Computed values

1. layered perovskite Sr2MoO4 (space group I4/mmm), at 3 GPa: DFT-PBEsol density of states N(E) averaged over approximately E$_{F}$ ± 0.2 eV 0.343 states/eV per atom
2. BiSbS3, sheet: MACE-MPA-0 (machine-learned potential) (remark: without LO-TO splitting) highest-frequency Γ mode without LO–TO splitting 307 cm⁻¹
3. Nd3Ni2Sn7 (space group Cmmm): DFT-PBE E$_{f}$ -0.57 eV per atom
4. AlGa3N4 (space group Pm): HSE06@PBE theoretical energy band gap 3.46 eV; vs lab value: Al0.25Ga0.75N (alloy): optical gap = 4.2 eV (film, nanostructure, 10 K, approximate absorption edge, waveguide layer in GaN quantum dot heterostructure, photoluminescence excitation)
5. Ru$_{3}$PtRh$_{2}$ (space group P3m1, no. 156), -1% equibiaxial strain in (0001): PET-OMat-S (machine-learned potential) V/N 14.0 A^3/atom
6. NbMoS$_{4}$ (space group P$\bar{3}$m1, no. 164), -0.8% equibiaxial strain in (0001): PBE+D3(BJ) strain energy 2.103 meV atom⁻¹, direction-averaged in-plane stress σ$_{ip}$ (positive for tension) -2.135 GPa
7. HfWO$_{5}$ (space group Pm, no. 6): PET-OMat-S (machine-learned potential) G$_{VRH}$ 62.49 GPa, Young's modulus (Voigt–Reuss–Hill average) 160.0 GPa
8. CoSb$_{2}$ (cobalt diantimonide) (space group Pnnm, no. 58): TPSS density of states N(E) averaged over approximately E$_{F}$ ± 0.2 eV 0.296 states/eV per atom
9. rock-salt NaBr (space group Fm-3m), at 3 GPa: DFT-PBE V/N 24.7 A^3/atom; vs lab value: NaBr (Fm-3m) at ambient pressure: volume = 26.64 Å³/atom (diffraction)
10. Ga$_{2}$SeS, 2D slab, ε = +2% along the shortest lattice translation, zero transverse strain: PBE+D3(BJ) strain energy 2.936 meV atom⁻¹, uniaxial stress as force per unit width (positive for tension) 1.554 N/m
11. MgZnSc4O8 (space group F-43m), on the lattice of MgZnIn4O8: DFT-PBEsol directional harmonic mean hole mass ⟨1/m$_{h}$*⟩⁻¹ 1.051 m_0
12. CdAs$_{2}$O$_{6}$ (cadmium metaarsenate) (space group P$\bar{3}$1m, no. 162), +1.5% equibiaxial strain in (0001): HSE06@PBE theoretical minimum vertical band gap 3.866 eV
13. 4H-carborundum (space group P6$_{3}$mc, no. 186), at 2.5 GPa: DFT-PBEsol unit-cell edge length a 3.065 Å, lattice constant c 10.03 Å, crystallographic density D$_{x}$ 3.263 g/cm3, mean NN distance 1.877 Å, minimum first-shell coordination distance d$_{min}$ of Si 1.875 Å, longest center-to-vertex distance in the Si coordination polyhedron 1.886 Å; vs lab value: SiC (4H, P63mc) at ambient pressure: a = 3.081, c = 10.085 Å; SiC (mixed 4H and 6H, P63mc) at ambient pressure: density = 3.21 g/cm³ (ceramic, sintered with 1.5 wt% C added, about 0.6 wt% O in powder)
14. hexagonal WC (space group P-6m2), on the lattice of WN: DFT-PBEsol lowest ω$_{opt}$(Γ) (< 0 if imaginary) 583.5 cm⁻¹
15. monoclinic Lu2O3 (space group C2/m): DFT-PBE V/N 13.3 A^3/atom; vs lab value: Lu2O3 (I213): volume = 13.94 Å³/atom (diffraction)
16. Fe7Ni (space group P4/mmm), +3% shear strain between [110] and [001]: EAM (force field) strain energy 4.482 meV atom⁻¹, shear stress τ 4.114 GPa
17. A15 trichromium silicide: DFT-PBEsol density of states N(E) averaged over approximately E$_{F}$ ± 0.2 eV 0.685 states/eV per atom
18. SrAl6HfO12 (space group C2), +1.5% biaxial strain in the (001) plane: SevenNet-l3i5+D3(BJ) (machine-learned potential) V/N 12.2 A^3/atom
19. InGaAlSb3 (space group P63mc): DFT-PBEsol E$_{f}$ -0.07 eV per atom
20. TiSi$_{2}$O$_{6}$ (space group C2, no. 5), (001) biaxial strain, ε$_{∥}$ = +1.6%, ε$_{⊥}$ = 0: PET-MAD-S 1.6+D3(BJ) (machine-learned potential) strain energy 1.381 meV atom⁻¹, direction-averaged in-plane stress σ$_{ip}$ (positive for tension) 0.898 GPa
21. AlYO$_{3}$ (space group P3m1, no. 156), at 10 GPa: SevenNet-0 (machine-learned potential) V/N 10.9 A^3/atom; vs lab value: AlYO3 (P63/mmc) at ambient pressure: volume = 12.34 Å³/atom (diffraction)
22. Mg$_{4}$MnO$_{5}$ (space group R$\bar{3}$m, no. 166), +1.6% uniaxial deformation along [0001]: PBEsol+U theoretical energy band gap 2.48 eV
23. Fe3Pd (space group R-3m): WC theoretical energy band gap 0.00 eV
24. In$_{4}$GaBSb$_{6}$ (space group Cm, no. 8): rSCAN density of states N(E) averaged over approximately E$_{F}$ ± 0.4 eV 0.075 states/eV per atom